Task: estimate the r2SCAN+rVV10 result for Hf<sub>4</sub>MnBi<sub>2</sub> (space group I4/mcm).
Answer: surface energy of the lowest termination of the easiest face 0.78 J/m² and work function of the lowest termination of the easiest face 4.81 eV

Task: estimate the HSE06 result for Hf<sub>2</sub>O(PO<sub>4</sub>)<sub>2</sub> (space group Cmce).
Answer: theoretical least direct gap 6.89 eV and theoretical band gap with spin-orbit coupling 6.71 eV

Task: estimate the r2SCAN+rVV10 result for a B<sub>i</sub> center in Hg<sub>4</sub>BeSe<sub>5</sub> (space group I-4) (remark: may include the filling of a band).
Answer: binding energy of one added B atom -2.27 eV

Task: estimate the r2SCAN result for ZrNb<sub>3</sub>In<sub>2</sub>C<sub>2</sub> (space group P3m1).
Answer: density 7.91 g/cm³, energy above competing phases 13 meV/atom, cohesive energy 6.22 eV/atom and states at Fermi level 0.33 per eV per atom

Task: estimate the r2SCAN result for CuInGeSe4 (space group I-4).
Answer: energy of formation -0.46 eV per atom

Experimentally, MgSc2S4 (Fd-3m) has a band gap of 3.0 eV (powder, 300 K, optical).
Q: What does HSE06 give for MgSc<sub>2</sub>S<sub>4</sub> (space group Fd-3m)?
A: The theoretical least direct gap is 2.61 eV.

Task: estimate the r2SCAN+rVV10 result for the (010) face of Li<sub>2</sub>In<sub>2</sub>GeSe<sub>6</sub> (space group Cc).
Answer: surface energy 0.47 J/m²

Experimentally, SiC (P63mc) has a density of 3.2 g/cm³ (α (6H)). Experimentally, SiC (3C, F-43m) has a smallest direct gap of 6.0 eV (298 K).
Q: What does HSE06 give for 6H-SiC (space group P63mc)?
A: The theoretical least direct gap is 4.13 eV, the density is 3.24 g/cm³ and the energy above competing phases is -276 meV/atom.

Q: What does r2SCAN+rVV10 give for the (111) face of D03 Ta<sub>3</sub>W?
A: The surface energy is 3.50 J/m².

Task: estimate the r2SCAN result for Sc<sub>5</sub>Rh<sub>4</sub>Si<sub>10</sub> (space group P4/mbm).
Answer: energy of formation -0.86 eV per atom

Q: What does PBEsol give for the (20-21) surface of Hf4GaAlC2 (space group P-6m2)?
A: The surface energy is 2.19 J/m².

Task: estimate the r2SCAN+rVV10 result for Ta8Zn (space group I4/mmm).
Answer: energy of formation 0.01 eV per atom

Task: estimate the a search for hops corrected in HSE06 (with a learned potential, which alone relaxed some or all structures) result for glaserite-type K<sub>3</sub>ScV<sub>2</sub>O<sub>8</sub>.
Answer: migration barrier for interstitial Cu along the easiest path, by HSE06 0.577 eV

Task: estimate the r2SCAN+rVV10 result for Ti<sub>5</sub>Rh<sub>6</sub>In (space group P-3m1).
Answer: theoretical band gap 0.00 eV

Task: estimate the a hydrogen-like model (on r2SCAN's band mass) result for interstitial Mg in PdSe2 (space group C2/c) (remark: a hydrogen-like estimate).
Answer: defect's donor level, below the conduction-band bottom 0.01 eV and defect's deepest level, from the nearer band edge 0.02 eV

Task: estimate the HSE06 with spin-orbit coupling result for Sr<sub>2</sub>HfS<sub>4</sub> (space group Pbca).
Answer: theoretical band gap 2.39 eV

Task: estimate the r2SCAN result for GaTi6N3 (space group P21/m).
Answer: density 5.30 g/cm³, energy above competing phases 84 meV/atom, cohesive energy 5.87 eV/atom and states at Fermi level 0.58 per eV per atom

Task: estimate the r2SCAN result for a neutral Co vacancy in Mn5Co6Ga (space group Cmmm) (Co-rich).
Answer: defect formation energy 1.71 eV

Task: estimate the r2SCAN result for the (01-12) face of GaSnO<sub>2</sub> (space group R-3m).
Answer: surface energy 0.49 J/m²

Task: estimate the r2SCAN+rVV10 result for the (100) surface of Cu2CdSiSe2S2 (space group C2) (remark: may be polar).
Answer: surface energy 1.13 J/m²

Task: estimate the r2SCAN result for the (10-11) face of MoP (space group P-6m2) (remark: on the Mo side of (10−11), nearest to Mo).
Answer: barrier to splitting adsorbed NH3 in r2SCAN 0.97 eV, energy of NH3's fragments side by side in r2SCAN -1.93 eV and transition-state energy for splitting NH3 in r2SCAN -0.114 eV

Q: What does r2SCAN give for the (201) face of Fe<sub>2</sub>RhB<sub>2</sub> (space group P4/mbm)?
A: The work function is 4.95 eV.

Q: What does r2SCAN give for a V<sub>N</sub><sup>×</sup> center in Sc<sub>4</sub>TiN<sub>5</sub> (space group C2/m)?
A: The change of the net moment by a vacancy is 0.00 μB.

Task: estimate the TDDFT on the F centre (PBE0, in an embedded cluster) result for Rb<sub>2</sub>MgBr<sub>4</sub> (space group I4/mmm).
Answer: mean energy of the F centre's absorption band by TDDFT 2.42 eV, photon energy of the lowest part of the F centre's band by TDDFT 2.06 eV and splitting of the F centre's band by TDDFT 0.53 eV